SmNiGe (space group Pnma) | DFT-PBEsol | volume: 18 Å³ per atom
CsFe(CN)3 (space group #225) | r2SCAN+rVV10 | volume: 15 Å³ per atom
crystal of AlN with magnesium doping of 10^17.9 per cm³, thermally annealed at 850 °C following 900 °C growth at anion share 1 under hydrogen at 10^0 bar | VASP (PBEsol with hybrid band edges) (remark: hydrogen from H2 or its compound with the anion, whichever gives it the lower chemical potential) | acceptor level: 1.22 eV
(101) TbNiGe surface (space group #62), NSP calculation | DFT-r2SCAN | work function: 3.0 eV
(103) Hf2Au surface (space group #139) | r2SCAN+rVV10 | surface energy: 2.0 J/m²
10-nm-thick Ca-doped Ga28In8N36 | drift-diffusion with HSE06 capture coefficients and radiative matrix elements | log10 of the internal quantum efficiency at 10 A/cm²: 1.93 %
ZnB4O7 (space group #63) | an optimally tuned hybrid with spin-orbit coupling | theoretical band gap: 9.5 eV
Hf8Ni9Sn8O (space group #44), NSP calculation | DFT-r2SCAN | density: 10.49 g/cm³ | cohesive energy: 5.33 eV/atom | states at Fermi level: 0.293 per eV per atom
Th21As4O36 (space group #174), Y-on-Th substitution | DFT-r2SCAN | room-temperature width of the acceptor's emission band: 0.51 eV | defect's Huang-Rhys factor: 32.9
monoclinic GaTe | HSE06+D3 | volume: 29 Å³ per atom [measured: volume 29.94 Å³/atom (diffraction)]
Li2TiCl6 (space group #12) | vdW-DF-cx | volume: 21 Å³ per atom
CdBeAl2Se5 (space group #1) | r2SCAN+rVV10 | density: 4.48 g/cm³ | energy above competing phases: 36 meV/atom | cohesive energy: 3.83 eV/atom
AcGaGe (space group #109) | DFT-PBEsol | theoretical band gap: 0.0 eV
+1.5% strained surface of H2N–Si(CH2)–NH–Si–H dimers | VASP (PBE, half hole) | N 1s shift: 0.29 eV | Si 2p shift of the right atom: 0.97 eV
LaH3 (space group Fm-3m) | DFT-PBE | net moment: 0.0 μB per atom
BiBr3 (space group C2/m), (001) surface | optB86b-vdW | ionization potential: 7.2 eV
HfS3 (space group P21/m) | DFT-HSE06 | theoretical least direct gap: 2.02 eV [measured: HfS3 (monoclinic ZrSe3-type, P21/m): smallest direct gap 2.3 eV (nanostructure, UV-vis-NIR absorption)]
K3Bi7Se12 (space group #147) | DFT-HSE06 | theoretical least direct gap: 1.60 eV
Cs2Ba6Pd (space group #164) | r2SCAN+rVV10 | energy of formation: -0.1 eV per atom
Rb2CaZnH6 (space group #225) | DFT-HSE06 | theoretical least direct gap: 3.82 eV
(100) VNi surface (space group #123), NSP calculation | DFT-PBE | surface energy: 2.8 J/m²
CsLa2Th2Ni4 (space group #71) | r2SCAN+rVV10 | theoretical band gap: 0.0 eV
Ra2LaTaO6 (space group C2/m) | DFT-r2SCAN | theoretical least direct gap: 4.08 eV
Na2SnCl6 (space group R-3), (01-15) surface, against: GaAs | HSE06, with the vacuum from r2SCAN+rVV10 | ionisation energy by HSE06: 8.49 eV | electron affinity by HSE06: 4.02 eV
Ta2SiAs2 (space group #119) | DFT-r2SCAN | volume: 17 Å³ per atom
Pb2Bi2O2S3 (space group #12) | r2SCAN+rVV10 | net moment: 0.0 μB per atom
TaC/HfO2 (1.8 nm)/SiO2 (0.7 nm) with 1 Ti in the cap plane and 2 N in the oxygen plane | VASP (PBE) | threshold voltage: 0.443 V | log10 of the gate leakage: -4.61 A/cm² | effective work function: 4.65 eV
CrTiO5 (space group P4/n) | r2SCAN+rVV10 | net moment: 0.0 μB per atom
NdNi2Sn2 (space group P4/nmm) | DFT-r2SCAN | energy of formation: -0.5 eV per atom
TlOCl (space group #12) | r2SCAN+rVV10 | volume: 19 Å³ per atom
Tl3TaSe4 (space group #217) | DD-r2SCANH with spin-orbit coupling | excess of the least direct gap over the band gap by DD-r2SCANH: 0.11 eV
Pt/Co3/Cu1 at −2% strain | DFT-PBEsol | strain energy of magnet and cap: 2.13 J/m²